Crystal & Symmetry & Case & Theory & Remark & Calculated smallest valence-to-conduction band gap at the same k-point [eV] & observed \\
\hline
ZrLi$_{2}$O$_{3}$(010) surface & Cmmm & t$_{film}$ = 9.5 Å & PBEsol & - & 4.099 & bulk ZrLi2O3 (C2/c): smallest direct gap = 5.5 eV (powder, UV-vis diffuse reflectance) \\
ordered Rb$_{0.2}$K$_{0.8}$F & - & (110)-oriented slab, approximately 11 Å thick, {321} in cubic notation & HISS & - & 6.855 & - \\
Zn$_{4}$CdSe$_{2}$Te$_{3}$(010) surface & Cm & t$_{film}$ = 4.2 Å & r2SCAN & - & 2.686 & - \\
GaCdNO(110) surface & Pca2$_{1}$ & t$_{film}$ = 8.9 Å & HSE06 & - & 1.882 & - \\
In4P3As & P3m1 & (11-20) surface, 8.4 Å film & HISS & - & 2.377 & - \\
Ca$_{4}$N$_{2}$BrI(11$\bar{2}$0) surface & R$\bar{3}$m & t$_{film}$ = 5.6 Å & HSE06 & - & 1.308 & - \\
CdSr$_{2}$As$_{2}$ & Cmc2$_{1}$ & - & HSE06 & - & 1.190 & - \\
CsAlSe2 & C2/c & (100) surface, 10.6 Å film & HSE06 & - & 3.084 & - \\
Sn$_{2}$Ge$_{3}$Se$_{2}$Te$_{3}$ & R3m & - & HSE06 & - & 0.716 & - \\
Cd2HgS2Se & Imm2 & (010) surface, 8.4 Å film & HSE06 & - & 1.855 & - \\
NbRbCl$_{6}$(11$\bar{2}$0) surface & R$\bar{3}$m & t$_{film}$ = 4.8 Å & HSE06 & - & 3.633 & - \\
Mg$_{2}$SiO$_{4}$ & Fddd & - & LDA & - & 4.324 & Mg2SiO4 (forsterite, Pnma): band gap = 7.8 eV \\
AlB2PAs2 & Imm2 & (100) surface, 3.5 Å film & GW (G0W0@PBEsol) & - & 2.862 & - \\
Sn$_{3}$S$_{2}$Se$_{4}$ & C2/m & 2D sheet, 2 layers thick & LDA & - & 0.701 & - \\
RbSb$_{2}$(110) surface & C2/m & t$_{film}$ = 8.0 Å & HSE06 & - & 1.111 & - \\
AlGa$_{2}$N$_{2}$P(100) surface & Imm2 & t$_{film}$ = 10.2 Å & HISS & - & 3.213 & - \\
TlF3 & Pnma & (010) surface, 3.5 Å film & HSE06 & - & 4.351 & - \\
ordered Si$_{0.5}$Ge$_{0.25}$Sn$_{0.25}$(100) surface & P2/m & H-capped slab of thickness 6.7 Å & HSE06 & - & 0.965 & - \\
GeTe$_{2}$(001) surface & C2/c & t$_{film}$ = 14.4 Å & HSE12s & - & 1.149 & - \\
ordered Sn$_{0.5}$Ge$_{0.5}$O$_{2}$(100) surface & I4$_{1}$md & t$_{film}$ = 9.8 Å & optB88-vdW & - & 0.285 & - \\
SrHgSn & P63mc & (11-20) surface, 4.9 Å film & HSE06 & - & 0.377 & - \\
AlBaGeF & P4/nmm & - & HSE06 & doubtful: the run may have ended in a false, metastable or unconverged electronic or spin state & 0.208 & - \\
AlCsCl$_{4}$(100) surface & Pnma & t$_{film}$ = 5.8 Å & LDA & - & 5.266 & - \\
ordered Rb$_{0.4}$Na$_{0.6}$Br & C2/m & - & r2SCAN & - & 4.641 & - \\
In2Ga2AlSb5 & I-4m2 & (100) surface, 4.4 Å film & r2SCAN & - & 1.131 & - \\
Sc$_{2}$YN$_{3}$(100) surface & P2$_{1}$/m & t$_{film}$ = 5.6 Å & LDA & - & 0.539 & - \\
Ga$_{3}$NPAs(100) surface & Imm2 & t$_{film}$ = 7.4 Å & HSE06 & - & 0.783 & - \\
Y$_{2}$Cs$_{2}$S$_{3}$Te(11$\bar{2}$0) surface & P3m1 & t$_{film}$ = 10.3 Å & HISS+SOC & - & 2.571 & - \\
PtBaTeO$_{6}$ & P312 & - & HSE06 & - & 4.045 & - \\
chalcopyrite CuBSe$_{2}$(110) surface & - & t$_{film}$ = 3.7 Å & HSE06 & - & 2.983 & - \\
V$_{2}$InYO$_{8}$(100) surface & I$\bar{4}$m2 & t$_{film}$ = 10.5 Å & PBEsol & - & 2.598 & - \\
AuCs$_{5}$Br$_{4}$(110) surface & I4/mmm & t$_{film}$ = 14.4 Å & HSE06 & - & 3.518 & - \\